DFT results

## Cs34Sr7S24 in P1
DFT-r2SCAN results
E$_{f}$: -1.5 eV/atom

## LiCrTc$_{2}$O$_{6}$ in R3
DFT-r2SCAN results
calculated band gap E$_{g}$: 1.2 eV

## BaSn2 in I41/amd
DFT (LDA) results
volume per atom: 34 Å³ per atom
observed: BaSn2 (P-3m1): volume 34.65 Å³/atom (293 K, diffraction)

## CuZn$_{4}$As$_{3}$ in Cm
r2SCAN+rVV10 results
shear modulus: 28 GPa
modulus of elasticity: 73 GPa